Computed values

formula	symmetry	system	expt.	functional	remark	result
LaB2	P6/mmm	-	-	PBEsol	without LO-TO splitting	maximum zone-center phonon frequency (no LO-TO splitting) 610 cm^-1
Ti-Ag-In compound Ti2AgIn	#99	-	-	LDA	-	average DOS within approximately ±0.2 eV of the Fermi level 0.996 states/eV per atom; avg. Fermi velocity vF 2.575 10⁵ m/s
CdHgSTe	P3m1	-	-	PBE	-	stiffness matrix element C44 10.78 GPa; isotropic Poisson ratio (VRH) 0.360; polycrystalline longitudinal elastic wave velocity vl 3.014 km s⁻¹; aggregate shear-wave velocity VS 1.411 km s⁻¹; Debye temperature from elastic constants 149.2 K
Hf3N4	Fd-3m	-	-	PBE	-	G_Hill 95.11 GPa; VRH Young's modulus 248.6 GPa; stiffness matrix element C11 312.6 GPa; stiffness matrix element C12 165.1 GPa; stiffness matrix element C44 112.8 GPa
Si7C	#215	-3% biaxial strain in the (001) plane	-	MS2	-	average DOS within approximately ±0.2 eV of the Fermi level 0.032 states/eV per atom; total energy per atom referenced to zero strain 23.90 meV per atom; mean biaxial stress (tension positive) -7.443 GPa
hafnium molybdenum oxide (HfMoO5)	#31	-	-	PBE	doubtful	mh* (harmonic average over directions) 4.746 m_e
magnesium copper phosphide (MgCuP)	#62	-	a = 6.532, b = 3.835, c = 7.17 Å (X-ray diffraction, on the paper's own axes)	PBEsol	-	lattice parameter a 6.460 Å; lattice constant b 3.814 Å; c 7.044 Å; mass density 4.547 g cm⁻³; mean nearest-neighbor separation 2.448 Å; shortest center-to-vertex distance in the P coordination polyhedron 2.381 Å
orthorhombic CaHfO3	-	+0.5% biaxial strain in the (100) plane	-	LDA	-	theoretical bandgap energy 4.45 eV
HgCd2S2Se	P3m1	-	-	RPBE	-	average volume per atom 28.7 Å³/atom
ruthenium manganese cobalt silicide (RuMnCoSi)	#216	-	-	MACE-MPA-0 (machine-learned potential)	-	lowest optical phonon frequency at Γ (imaginary shown as negative) 214.6 cm^-1
ruthenium niobium oxide (RuNbO4)	#65	-	-	PBE	-	magnetization M 0.17 Bohr magnetons per atom
elpasolite Cs2LiLaI6	-	-	-	SevenNet-0 (machine-learned potential)	-	ΔHf -1.63 eV atom⁻¹
CsTi2CP	#99	-	-	PET-OMAD-S (machine-learned potential)	-	average volume per atom 23.8 Å³/atom
Fe-Pt-Ni compound FePt2Ni	#187	-	-	PBE	doubtful: it includes the strain energy of another functional's geometry	ΔHf -0.09 eV atom⁻¹
palladium cadmium phosphide (Pd3Cd3P2)	#6	-	-	PET-OMAD-S (machine-learned potential)	-	ΔHf -0.28 eV atom⁻¹
Ti-Mo compound TiMo5	#10	-	-	PET-OMAD-S (machine-learned potential)	-	average volume per atom 15.3 Å³/atom
TaNbAsP	P3m1	-	-	PBE	doubtful	avg. Fermi velocity vF 2.920 10⁵ m/s
K2TaNbO6	P4/mmm	+3.6% shear strain between [100] and [001]	unstrained KTa0.5Nb0.5O3 (alloy): band gap 3.6 eV	PBEsol	-	theoretical bandgap energy 1.54 eV
indium aluminum antimonide (In2AlSb3)	#156	-	-	GW (G0W0 from PBE)	-	theoretical direct gap Eg,dir 0.685 eV
VZr3SSe7	#156	-	-	PBE+D3(BJ)	-	theoretical bandgap energy 0.00 eV
lithium manganese bismuth oxide (LiMn2BiO4)	#129	-	-	PBE+U	-	lattice parameter a 7.133 Å; c 4.644 Å
lithium magnesium gallium germanide (LiMgGa2Ge2)	#156	-	-	r2SCAN	-	theoretical bandgap energy 0.00 eV
Pb2AsF	#59	-	-	rev-vdW-DF2	-	ΔHf -0.84 eV atom⁻¹
SnReSe4	P3m1	at 1.5 GPa	-	LDA	-	average DOS within approximately ±0.2 eV of the Fermi level 0.575 states/eV per atom; spin polarization near EF 34.88 %; maximum local spin moment 0.647 μB